{"compound": "Ca3Zn2P4", "space_group": "C2/m", "method": "PET-MAD-S 1.6 (machine-learned potential)", "remark": "without LO-TO splitting", "highest phonon wavenumber at q = 0 (without LO–TO splitting) [cm⁻¹]": 420}
{"compound": "cubic perovskite FeSrO3", "space_group": "Pm-3m", "system": "ε_biax = +3% in the (110) plane", "method": "SevenNet-0 (machine-learned potential)", "remark": "without LO-TO splitting", "highest phonon wavenumber at q = 0 (without LO–TO splitting) [cm⁻¹]": 475, "experimental value": "unstrained FeSrO3 (cubic perovskite, Pm-3m): highest zone-centre phonon = 559 cm⁻¹ (300 K, far-infrared ellipsometry)"}
{"compound": "CdIn2SiO6", "space_group": "R3", "system": "+2.25% biaxial strain in the (0001) plane", "method": "r2SCAN", "remark": "without LO-TO splitting", "highest phonon wavenumber at q = 0 (without LO–TO splitting) [cm⁻¹]": 673}
{"compound": "In3BP4", "space_group": "P-4m2", "method": "PBEsol", "remark": "without LO-TO splitting", "highest phonon wavenumber at q = 0 (without LO–TO splitting) [cm⁻¹]": 580}
{"compound": "MgKSbCl6", "space_group": "P312", "method": "r2SCAN+D3(BJ)-ATM", "remark": "without LO-TO splitting", "highest phonon wavenumber at q = 0 (without LO–TO splitting) [cm⁻¹]": 293}
{"compound": "CuCaSi2", "space_group": "P63/mmc", "method": "SOGGA", "remark": "without LO-TO splitting", "highest phonon wavenumber at q = 0 (without LO–TO splitting) [cm⁻¹]": 324}
{"compound": "MgPd5", "space_group": "Cmmm", "method": "r2SCAN", "remark": "without LO-TO splitting", "highest phonon wavenumber at q = 0 (without LO–TO splitting) [cm⁻¹]": 259}
{"compound": "Cu2Ca", "space_group": "Imma", "system": "using the CaAu2 cell parameters", "method": "PET-OMat-S (machine-learned potential)", "remark": "without LO-TO splitting", "highest phonon wavenumber at q = 0 (without LO–TO splitting) [cm⁻¹]": 171}
{"compound": "ordered In0.8Ga0.2Sb", "space_group": "Imm2", "method": "PBEsol", "remark": "without LO-TO splitting", "highest phonon wavenumber at q = 0 (without LO–TO splitting) [cm⁻¹]": 201}
{"compound": "Ga2Se2Te", "space_group": "I41md", "system": "-3% [001] uniaxial strain", "method": "r2SCAN", "remark": "without LO-TO splitting", "highest phonon wavenumber at q = 0 (without LO–TO splitting) [cm⁻¹]": 287}
{"compound": "W4Al", "space_group": "I4/m", "method": "PBEsol", "remark": "without LO-TO splitting", "highest phonon wavenumber at q = 0 (without LO–TO splitting) [cm⁻¹]": 315}
{"compound": "NiSc2Sb", "space_group": "Amm2", "method": "HSE06", "remark": "without LO-TO splitting", "highest phonon wavenumber at q = 0 (without LO–TO splitting) [cm⁻¹]": 246}
{"compound": "ordered In0.75Ga0.25Bi", "space_group": "P-4m2", "method": "PBEsol", "remark": "without LO-TO splitting", "highest phonon wavenumber at q = 0 (without LO–TO splitting) [cm⁻¹]": 172}
{"compound": "ScCdCuS3", "space_group": "Cm", "system": "using the CuCdGaS3 cell parameters", "method": "r2SCAN", "remark": "without LO-TO splitting", "highest phonon wavenumber at q = 0 (without LO–TO splitting) [cm⁻¹]": 409}
{"compound": "SnRh", "space_group": "P63/mmc", "method": "PBEsol", "remark": "without LO-TO splitting", "highest phonon wavenumber at q = 0 (without LO–TO splitting) [cm⁻¹]": 209}
{"compound": "AuK5Br4", "space_group": "C2/m", "method": "r2SCAN", "remark": "without LO-TO splitting", "highest phonon wavenumber at q = 0 (without LO–TO splitting) [cm⁻¹]": 135}
{"compound": "MoLiRb2F6", "space_group": "Fm-3m", "system": "using the K2LiMoF6 cell parameters", "method": "HSE06", "remark": "without LO-TO splitting", "highest phonon wavenumber at q = 0 (without LO–TO splitting) [cm⁻¹]": 546}
{"compound": "Hf2Si", "space_group": "I4/mcm", "system": "+2.4% biaxial strain in the (001) plane", "method": "PET-OMAD-S (machine-learned potential)", "remark": "without LO-TO splitting", "highest phonon wavenumber at q = 0 (without LO–TO splitting) [cm⁻¹]": 344}
{"compound": "GaAlB2As4", "space_group": "Amm2", "method": "PBEsol", "remark": "without LO-TO splitting", "highest phonon wavenumber at q = 0 (without LO–TO splitting) [cm⁻¹]": 605}
{"compound": "In3AlP4", "space_group": "R3m", "method": "PBEsol", "remark": "without LO-TO splitting", "highest phonon wavenumber at q = 0 (without LO–TO splitting) [cm⁻¹]": 429}
{"compound": "CdBa2F6", "space_group": "P-3m1", "method": "r2SCAN+D4", "remark": "without LO-TO splitting", "highest phonon wavenumber at q = 0 (without LO–TO splitting) [cm⁻¹]": 447}
{"compound": "Al2Ag2La", "space_group": "I4/mmm", "system": "uniaxial [110] strain of +3%, laterally clamped", "method": "HSE06", "remark": "without LO-TO splitting", "highest phonon wavenumber at q = 0 (without LO–TO splitting) [cm⁻¹]": 325}
{"compound": "Ga3SbN2", "space_group": "Cmc21", "method": "r2SCAN", "remark": "without LO-TO splitting", "highest phonon wavenumber at q = 0 (without LO–TO splitting) [cm⁻¹]": 581}
{"compound": "Au4Zr", "space_group": "I4/m", "system": "using the TiAu4 cell parameters", "method": "r2SCAN", "remark": "without LO-TO splitting", "highest phonon wavenumber at q = 0 (without LO–TO splitting) [cm⁻¹]": 194}
{"compound": "Al2TeSSe", "space_group": "Cc", "method": "PBEsol", "remark": "without LO-TO splitting", "highest phonon wavenumber at q = 0 (without LO–TO splitting) [cm⁻¹]": 459}
{"compound": "Al4CdP4Te", "space_group": "R3m", "method": "PBEsol", "remark": "without LO-TO splitting", "highest phonon wavenumber at q = 0 (without LO–TO splitting) [cm⁻¹]": 438}
{"compound": "Bi2BaNa4", "space_group": "R-3m", "method": "PBEsol", "remark": "without LO-TO splitting", "highest phonon wavenumber at q = 0 (without LO–TO splitting) [cm⁻¹]": 185}
{"compound": "SnSTe", "space_group": "I212121", "system": "-2% [100] uniaxial strain", "method": "SevenNet-l3i5+D3(BJ) (machine-learned potential)", "remark": "doubtful: it relaxed to a cell whose proportions differ from the given one's by over 8%; without LO-TO splitting", "highest phonon wavenumber at q = 0 (without LO–TO splitting) [cm⁻¹]": 294}
{"compound": "PbTe", "space_group": "P63/mmc", "method": "HSE06", "remark": "without LO-TO splitting", "highest phonon wavenumber at q = 0 (without LO–TO splitting) [cm⁻¹]": 108, "experimental value": "PbTe (rocksalt, Fm-3m): highest zone-centre phonon = 31.46 cm⁻¹ (296 K, inelastic neutron scattering)"}
{"compound": "Al2Se2Te", "space_group": "I41md", "system": "-4.5% uniaxial strain along [100], other dimensions held", "method": "r2SCAN", "remark": "without LO-TO splitting", "highest phonon wavenumber at q = 0 (without LO–TO splitting) [cm⁻¹]": 443}
{"compound": "Ti2Hf2As", "space_group": "P-3m1", "method": "HSE06", "remark": "without LO-TO splitting", "highest phonon wavenumber at q = 0 (without LO–TO splitting) [cm⁻¹]": 268}
{"compound": "RbMg3ZnPAs2", "space_group": "Pmm2", "method": "PBEsol", "remark": "without LO-TO splitting", "highest phonon wavenumber at q = 0 (without LO–TO splitting) [cm⁻¹]": 324}